DFT results

When the (010) surface of LiAg3Ru2O6 [C2/m] (8.9 Å film) is calculated with PBEsol+DMFT, the calculated band gap is 0.00 eV. Experiment gives bulk LiAg3Ru2O6 (C2/m) a band gap of 0.1 eV (powder, optical conductivity).
We ran HISS on the (110) surface of HfZrAg [I4mm] (11.3 Å film) and found that its calculated band gap is 0.00 eV.